Calculated properties

hexagonal SiO₂ (P6₃22, #182), +2.4% biaxial strain in the (0001) plane / non-SCC DFTB (tight binding) / volume: 15.4 A^3/atom; vs observed: unstrained SiO2 (P3221): volume = 12.56 Å³/atom (diffraction)
rhombohedral NaTaO₃ (R3c, #161) / PET-OMat-S (machine-learned potential) / volume: 12.2 A^3/atom; vs observed: NaTaO3 (Pnma): volume = 12.54 Å³/atom (diffraction)
LiSb (P4/mmm) / WC / volume: 21.2 A^3/atom
rhombohedral Sc₂Y₂AlN₅ (R3m, #160) / MACE-MPA-0 (machine-learned potential) / volume: 12.2 A^3/atom
InAl2N3 (P3m1) / DFT (PBE) / volume: 12.4 A^3/atom
rhombohedral BaAl₂ZrO₆ (R32, #155), at 2 GPa / PET-OMAD-S (machine-learned potential) / volume: 10.7 A^3/atom
monoclinic Ge₇C (C2/m, #12), +2.25% biaxial strain in the (001) plane / DFT-LDA / volume: 20.3 A^3/atom
hexagonal Cu₂NiS₃ (P-6m2, #187) / SevenNet-0 (machine-learned potential) / volume: 16.7 A^3/atom
GaP (R-3m), +0.5% biaxial strain in the (11-20) plane / PBE+D4 / volume: 20.4 A^3/atom; vs observed: unstrained GaP (F-43m): volume = 20.24 Å³/atom (diffraction)
HfTiZr2S8 (C222) / DFT (PBE) / volume: 23.3 A^3/atom
orthorhombic Cu₃Ag₃Sn₂ (Pmm2, #25), -1% biaxial strain in the (001) plane / DFT (PBEsol) / volume: 16.0 A^3/atom
Ag3CdNiSe4 (P-43m), -0.5% uniaxial strain along [001] / PET-OMat-S (machine-learned potential) / volume: 25.3 A^3/atom
KAsO2 (Pbcm), -2% biaxial strain in the (100) plane / PW91 / volume: 19.0 A^3/atom; vs observed: unstrained KAsO2 (Pbcm): volume = 18.03 Å³/atom (diffraction)
monoclinic Li₂ZnGeO₄ (C2/m, #12) / rigid-ion Morse (force field) / volume: 8.8 A^3/atom
FeCoPt2 (Fm-3m) / DFT (PBEsol) (remark: not the ground state) / volume: 13.3 A^3/atom
monoclinic TiNbMo₄ (P2/m, #10), at 6 GPa / r2SCAN meta-GGA / volume: 15.6 A^3/atom